Computed values

With DFT-PBEsol, we obtain for monoclinic Hg2Ge2P3Bi (C2) a softest optical mode frequency at q = 0 (negative if unstable) of 24.56 cm-1. Calculations on tetragonal BaRhIrSi2 (I-4m2) with hybrid DFT (HSE06) (remark: doubtful: it includes the strain energy of another functional's geometry) yield a ΔH_f of -0.98 eV/atom. Calculations on hexagonal LiO (P63/mmc) (-0.8% biaxial strain in the (0001) plane) with DFT-PBEsol yield a theoretical band-gap energy of 2.08 eV. When unstrained LiO (P63/mmc) is measured, the optical gap is 3.0 eV (powder, 295 K, UV/Vis diffuse reflectance). Calculations on rhombohedral Cs3K2AuSb2 (R-3m) (biaxial ε_∥ = +2.4%, (0001) plane) with DFT-PBEsol (remark: without LO-TO splitting) yield a maximum zone-center phonon frequency (no LO-TO splitting) of 166 cm-1. With DFT (LDA), we obtain for Ta2Mn2Ir3Rh (Fmmm) (remark: doubtful: it includes the strain energy of another functional's geometry) a ΔH_f of -0.37 eV/atom. Calculations on tetragonal YCuAu2 (P4/mmm) with hybrid DFT (HSE06) yield a softest optical mode frequency at q = 0 (negative if unstable) of 23.14 cm-1. With r2SCAN+D4, we obtain for Ga2Al4P3Sb3 (P-4m2) a theoretical band-gap energy of 0.78 eV. Calculations on Zn2SeTe (P-4m2) (+1.5% uniaxial strain along [001]) with Stillinger-Weber (force field) yield an E_strained − E_unstrained of 1.138 meV/atom and an applied uniaxial stress (σ > 0 for tension) of 0.951 GPa. With SOGGA, we obtain for monoclinic SrHfP2O8 (C2/m) an electron effective mass m* of 1.53 m₀. With HSE06+D3(BJ), we obtain for monoclinic Sn2TiSe4Te2 (C2/m) (pressurized to 1.5 GPa) a density of states N(E) averaged over approximately E_F ± 0.2 eV of 0.250 states/eV per atom. Calculations on tetragonal NiAu2 (I4/mmm) with DFT-PBEsol yield an average volume per atom of 14.8 Å³/atom. With hybrid DFT (HSE06), we obtain for BaGaAlSe4 (P4/nbm) (+0.75% biaxial strain in the (001) plane) (remark: without LO-TO splitting) a maximum zone-center phonon frequency (no LO-TO splitting) of 402 cm-1. Calculations on cubic Ca3GeO5 (P-43m) with DFT-PBEsol yield a ΔH_f of -2.62 eV/atom. Calculations on monoclinic Mg5HgO6 (C2/m) with r2SCAN+D3(BJ)-ATM yield an average volume per atom of 10.2 Å³/atom. Calculations on rhombohedral Al2PAs (R3m) (biaxial ε_∥ = +0.75%, (0001) plane) with PBEsol on HSE06 bands + spin-orbit coupling (remark: doubtful) yield a μ_h (300 K, directional average) of 183.0 cm2/V·s, a ⟨μ_h⟩ in the strained plane (300 K) of 235.4 cm2/V·s and a mobility of holes along the normal to the strained plane at T = 300 K of 78.24 cm2/V·s. Calculations on hexagonal HfTe2 (hafnium(IV) telluride) (P6_3mc) (biaxial ε_∥ = +2%, (0001) plane) with LDA (VWN) yield a density of states N(E) averaged over approximately E_F ± 0.2 eV of 0.267 states/eV per atom.